Computed values

[DFT-r2SCAN] CaGe(BO3)2 (R-3, No. 148): calculated band gap = 5.50 eV
[DFT-r2SCAN] ZrNiPb half-Heusler: calculated band gap = 0.46 eV
[DFT-HSE06] α-strontium carbodiimide (Pnma, No. 62): calculated band gap = 4.90 eV
[r2SCAN+rVV10] KNbS2 (P6_3/mmc, No. 194): calculated band gap = 0.99 eV
[DFT-HSE06] BaO3 (P-42_1m, No. 113): calculated band gap = 4.26 eV
[DFT-r2SCAN] Na4SnO4 (P-1): calculated band gap = 2.75 eV
[r2SCAN+U] Ba3Ti4O9 (C2): calculated band gap = 0.90 eV
[DFT-r2SCAN] SrCaMgSi2O7 (P2_1, No. 4): calculated band gap = 5.25 eV
[DFT-r2SCAN] alpha-BaZn2As2: calculated band gap = 0.54 eV [measured: BaZn2As2 (tetragonal ThCr2Si2-type (beta), I4/mmm): band gap 0.23 eV (ceramic, four-probe dc conductivity)]
[HSE06+D3] AgCuCdSiS4 (Pc, No. 7): calculated band gap = 2.38 eV
[DFT-HSE06] NaAg4F5 (I4/m): calculated band gap = 1.74 eV
[DFT-HSE06] KMgP (P4/nmm, No. 129): calculated band gap = 2.58 eV